DFT results

Cs2AgCl7 [I4/mmm, tetragonal], +2.4% uniaxial strain along [001]
functional: GGA-PBEsol
remark: doubtful
mean high-frequency relative permittivity: 5.497
zero-frequency electronic refractive index (directional average): 2.345

K2AuCoO4 [Pm, monoclinic]
functional: LDA+U
largest atomic spin magnetic moment: 3.059 μ_B

CdZn3Se4 [R3m, rhombohedral]
functional: evGW0@r²SCAN
calculated lowest direct band-gap energy E_dir: 2.100 eV
measured: CdZn3Se4 (alloy, F-43m): band gap 2.46 eV (film, 15 K, photoluminescence)

ZrTaSn [P4/nmm]
functional: GGA-PBEsol
remark: without LO-TO splitting
highest optical phonon frequency at Γ: 218 cm-1

V10CuAg [C2/m, monoclinic]
functional: GGA-PBEsol
formation enthalpy: 0.10 eV atom⁻¹

Sc4TiVPd6 [C2/m, monoclinic]
functional: PBEsol+SOC
magnetic moment: 0.26 μ_B/atom

TaNbN2 [P31m]
functional: HISS
calculated VBM–CBM gap: 0.00 eV

Cs2NaCdF6 [Fm-3m, cubic]
functional: DFT-LDA
remark: doubtful: it includes the strain energy of another functional's geometry
formation enthalpy: -2.50 eV atom⁻¹

InAl2P3 [Cc, monoclinic]
functional: optB88-vdW
volume: 22.6 Å^3/atom

Fr2PdPtH4 [Amm2]
functional: PET-MAD-S 1.6 (machine-learned potential)
formation enthalpy: -0.38 eV atom⁻¹

In2BiSe [R-3m, rhombohedral]
functional: GGA-PBEsol
remark: without LO-TO splitting
highest optical phonon frequency at Γ: 117 cm-1

MgFeO4 [Pnc2, orthorhombic], on the lattice of MgRuO4
functional: revTPSS
DOS within ~0.4 eV of EF: 0.219 states/eV per atom
spin polarization near the Fermi level: 45.15 %
largest atomic spin magnetic moment: 2.000 μ_B

MgCdS2 [I-42d]
functional: HSE
calculated VBM–CBM gap: 3.25 eV

NiPt2Pd [P4/mmm, tetragonal]
functional: GGA-PBEsol
lowest zone-centre optic mode frequency (negative when imaginary): 84.02 cm-1

NbO [Pm-3m, cubic]
functional: N12
lowest zone-centre optic mode frequency (negative when imaginary): 186.2 cm-1

LaYRu2Co2B4 [C222, orthorhombic], -0.75% uniaxial strain along [100]
functional: rev-vdW-DF2
DOS within ~0.2 eV of EF: 0.310 states/eV per atom
energy relative to the unstrained structure: 0.787 meV per atom
uniaxial stress σ (positive in tension): -2.251 GPa